Compound; Space group; Case; Method; Remark; Result; measured
B1 lithium chloride; -; at the r2SCAN geometry; r2SCAN with independent particles and HSE06's gap, where absorption reaches 1 per μm; -; theoretical optical gap 7.79 eV; band gap 9.5 eV (approximate, exciton absorption not clearly separated, optical absorption)
rock-salt titanium carbide; No. 225; -; DFT-LDA; -; "isotropic shear modulus 199 GPa; isotropic Young's modulus 483 GPa; isotropic Poisson's ratio 0.216; elastic constant C11 592 GPa; elastic constant C12 128 GPa; elastic constant C13 128 GPa"; shear modulus 186 GPa (single crystal, 298 K, carbon-deficient, C/Ti 0.91), Young's modulus 451 GPa (NaCl type, 298 K), Poisson's ratio 0.19 (face centered cubic), C11 500 GPa (cubic, single crystal, 298 K), C12 113 GPa
alpha-tungsten monoboride; No. 141; -; LAK; -; volume 11 Å³/atom; volume 10.27 Å³/atom (diffraction)
fluorite uranium dioxide; -; -; DFT-LDA; -; lattice constant a 5.318 Å; a = 5.47 Å (cubic)
FeO₄V₂; No. 227; -; PBE+U; -; "isotropic shear modulus 57.3 GPa; isotropic Young's modulus 154 GPa; isotropic Poisson's ratio 0.341"; -
delta-titanium nitride; -; -; HSE06+D3; -; "isotropic shear modulus 230 GPa; isotropic Young's modulus 562 GPa; isotropic Poisson's ratio 0.223; elastic constant C11 734 GPa; elastic constant C12 141 GPa; elastic constant C13 141 GPa"; shear modulus 210 GPa (polycrystal, 298 K), Young's modulus 450 GPa (298 K), Poisson's ratio 0.22 (ceramic), C11 625 GPa (cubic), C12 165 GPa (cubic)
bcc sodium; -; -; r2SCAN+D3; -; "elastic constant C33 9.4 GPa; elastic constant C44 6.8 GPa; elastic constant C66 6.8 GPa"; C44 4.3 GPa
demicheleite-(Cl) (bismuth sulfochloride); -; at the r2SCAN+rVV10 geometry; G0W0@PBE; -; theoretical least direct gap 2.72 eV; band gap 1.89 eV (SbSI type)
cubic BaTiO3; Pm-3m; -; PET-MAD (a learned potential that was trained on r2SCAN), at its own relaxed structure and not DFT's; -; formation energy -3.4 eV/atom; BaTiO3 (P4mm): formation enthalpy -1660 kJ/mol (298 K, Barin's thermochemical tables)
Cs₂HgS₈Sn₃; No. 19; -; DFT (PBE); -; "lattice constant a 7.892 Å; lattice constant b 13.503 Å; lattice constant c 18.317 Å"; a = 7.667, b = 12.341, c = 17.901 Å (293 K, diffraction, on the paper's own axes)
BaCuFTe; No. 129; -; LAK; -; theoretical least direct gap 1.37 eV; band gap 2.3 eV (298 K, bulk sample)
BIn₂O₁₂P₃; No. 176; -; RPBE; -; "lattice constant a 8.414 Å; lattice constant c 7.999 Å"; a = 8.17, c = 7.737 Å (293 K, diffraction)
Mn₂Nb; No. 194; -; r2SCAN+rVV10; in its own antiferromagnetic order; magnetic moment 0.0 μB/atom; -
BaCuSeF; P4/nmm; -; HSE06 hybrid DFT; -; volume 21 Å³/atom; -
CaMgSi (calcium magnesium silicide); No. 62; -; r2SCANh; -; "lattice constant a 7.468 Å; lattice constant b 4.432 Å; lattice constant c 8.262 Å"; a = 7.476, b = 4.426, c = 8.301 Å (powder XRD, on the paper's own axes)
B2 AuY; No. 221; at the r2SCAN geometry; RPA; -; formation energy -0.9 eV/atom; -
CrP4; C2/c; -; optB86b-vdW; -; "lattice constant a 5.193 Å; lattice constant b 10.726 Å; lattice constant c 5.693 Å; cell angle β 110.31 degrees"; a = 5.191, b = 10.76, c = 5.771 Å (on the paper's own axes)
K₄Nb₂S₁₁; No. 29; -; rVV10; -; "lattice constant a 13.163 Å; lattice constant b 7.406 Å; lattice constant c 17.968 Å"; a = 13.107, b = 7.471, c = 17.966 Å (293 K, diffraction, on the paper's own axes)
AlB2-type VB2; P6/mmm; -; PBE0; -; magnetic moment 0.0 μB/atom; -
zinc-blende gallium nitride; No. 216; -; LAK; without LO-TO splitting; highest zone-center phonon 541 cm-1; highest zone-centre phonon 552 cm⁻¹
Mo₄O₁₅Y₂; No. 14; -; HSE06+D3; D3 may have made this false; theoretical band gap 5.0 eV; band gap 3.5 eV (monoclinic, powder, UV-vis diffuse reflectance)
hcp ruthenium; -; -; MS2; -; volume 13 Å³/atom; volume 13.57 Å³/atom (diffraction)
1T-nickel ditelluride; -; -; LAK; -; magnetic moment 0.0 μB/atom; -
Rh2O3; R-3c; -; HSE06 hybrid DFT; -; formation energy -0.9 eV/atom; Rh2O3 (phase not stated): formation enthalpy -91.5 kcal/mol (298 K)